- BeCu2Se4Sn (I-4), (110) surface plane, Se-terminated, with CuBe beneath, from the bulk band edges: hybrid DFT (HSE06) ionization potential (IP) 6.21 eV
- Ba8HfO24Ti7 (I4mm), (110) surface plane, terminated by a half-occupied layer of O, with Ba4HfTi3O4 beneath, from the bulk band edges: hybrid DFT (HSE06) ionization potential (IP) 7.01 eV
- BBaO5P (P3121), (21-30) surface plane, O-terminated, with a half-occupied layer of O, BaP (out of Ba2BP2O2), O (out of 3 O), O (out of BO2), O, a half-occupied layer of O, BaBP (out of Ba2BP2O2), BO2, O, 3 O, O, BO (out of BO2) and BaP beneath, from the bulk band edges: DFT (r2SCAN) ionization potential (IP) 7.01 eV
- AlBaFO4Sr2 (I4/mcm), (112) surface plane, terminated by a half-occupied layer of Ba2Sr2O2, with 2 O beneath, from the bulk band edges: hybrid DFT (HSE06) ionization potential (IP) 3.55 eV
- MnTe5Zn4 (Cm), (30-2) surface plane, MnTe5Zn4-terminated, with MnTe5Zn4 beneath, from the bulk band edges: hybrid DFT (HSE06) ionization potential (IP) 5.74 eV
- La15GdO24 (C2), (110) surface, ending in O over LaO, from the bulk band edges: hybrid DFT (HSE06) ionization potential (IP) 5.18 eV
- AgInSTe (I212121), (101) surface plane, Te-terminated, with In beneath, from the bulk band edges: r2SCAN+rVV10 ionization potential (IP) 5.51 eV
- BaZnO2 (P3121), (10-10) surface, ending in O over BaZn, from the bulk band edges: hybrid DFT (HSE06) ionization potential (IP) 5.20 eV
- BS2 (P21/c), (100) surface, ending in S over 2 S, from the bulk band edges: hybrid DFT (HSE06) ionization potential (IP) 6.42 eV
- AgGaSeTe (I212121), (011) surface plane, Se-terminated, with Ga beneath, from the bulk band edges: hybrid DFT (HSE06) ionization potential (IP) 5.79 eV
- monoclinic MnSb2S4 (C2/m), (001) surface, ending in S over Sb, from the bulk band edges: r2SCAN+rVV10 ionization potential (IP) 4.82 eV
- Cd3Se4TeZn2 (Imm2), (010) surface plane, Se-terminated, with Zn beneath, from the bulk band edges: r2SCAN+rVV10 ionization potential (IP) 5.49 eV
- Ca2O7Ta2 (C2/m), (010) surface plane, Ca-terminated, with 2 O beneath, from the bulk band edges: hybrid DFT (HSE06) ionization potential (IP) 7.01 eV
- K2AlF5 (P4/mmm), (110) surface, ending in half a plane of K over F, from the bulk band edges: DFT (r2SCAN) ionization potential (IP) 5.95 eV
- beta-K2SO4-type Br4Rb2Zn, (010) surface plane, Br-terminated, with Rb2ZnBr2 beneath, from the bulk band edges: r2SCAN+rVV10 ionization potential (IP) 6.89 eV
- BiCuO2 (P21/m), (11-2) surface plane, BiO-terminated, with CuO beneath, from the bulk band edges: r2SCAN+rVV10 ionization potential (IP) 4.55 eV
- Cr2NiSe4 (C2/m), (40-1) surface plane, Se-terminated, with Cr, Se and Ni beneath, from the bulk band edges: DFT (r2SCAN) ionization potential (IP) 5.68 eV
- BaLaAlO4 (P212121), (010) surface, ending in half a plane of La2O2 over BaO, pattern: 1 of 2 that end so, from the bulk band edges: hybrid DFT (HSE06) ionization potential (IP) 4.97 eV
- BeP4Si2Zn (I-4), (001) surface plane, terminated by a half-occupied layer of P, with ZnSi beneath, from the bulk band edges: DFT (r2SCAN) ionization potential (IP) 5.94 eV
- C16H16I2O14Zn2 (C2), (10-1) surface, ending in O (out of HO) over O (out of HO), 2 H, C (out of COI), OI (out of COI), H (out of HO), H (out of HO) and CH, from the bulk band edges: hybrid DFT (HSE06) ionization potential (IP) 7.40 eV
- BaClO3V (Pnma), (100) surface plane, Ba-terminated, with O beneath, from the bulk band edges: DFT (r2SCAN) ionization potential (IP) 5.50 eV
- MgO6Ta2 (P42/mnm), (101) surface plane, O-terminated, with a half-occupied layer of Mg and O beneath, from the bulk band edges: DFT (r2SCAN) ionization potential (IP) 6.85 eV
- CuMg2GaS4 (I-42m), (110) surface, ending in Mg2S2 over CuGaS2, from the bulk band edges: hybrid DFT (HSE06) ionization potential (IP) 6.16 eV
- ordered In0.125Al0.875N (Cm), (001) surface plane, InAlN2-terminated, with Al2N2 beneath, from the bulk band edges: hybrid DFT (HSE06) ionization potential (IP) 5.92 eV
- chalcopyrite Sb2SiZn, (101) surface plane, terminated by a half-occupied layer of Sb, with Zn, Sb and Si beneath, from the bulk band edges: r2SCAN+rVV10 ionization potential (IP) 4.42 eV
- AgAlSeTe (Cc), (010) surface plane, AgTe-terminated, with AlSe beneath, from the bulk band edges: r2SCAN+rVV10 ionization potential (IP) 5.60 eV
- 3R-MoS2 (R3m), (0001) surface, ending in S over Mo, from the bulk band edges: r2SCAN+rVV10 ionization potential (IP) 5.37 eV; vs measured: MoS2 (2H monolayer, P63/mmc): ionisation energy 6.02 eV (monolayer, UPS)
- Rb2Cu2TiS4 (P42/mcm), (100) surface, ending in half a plane of Cu over Rb, from the bulk band edges: DFT (r2SCAN) ionization potential (IP) 3.71 eV
- Cu3Se2Te2V (Cmm2), (021) surface plane, terminated by 3 Cu, with Se beneath, from the bulk band edges: hybrid DFT (HSE06) ionization potential (IP) 6.11 eV
- hexagonal Al2BaO4 (P63), (0001) surface plane, terminated by 4 Al, with 3 O beneath, from the bulk band edges: DFT (r2SCAN) ionization potential (IP) 6.63 eV
- ZnBeS2 (Pna21), (110) surface, ending in S over Be, from the bulk band edges: DFT (r2SCAN) ionization potential (IP) 6.50 eV
- Sr2Ti6O13 (C2/m), (100) surface, ending in O over Sr, from the bulk band edges: hybrid DFT (HSE06) ionization potential (IP) 4.58 eV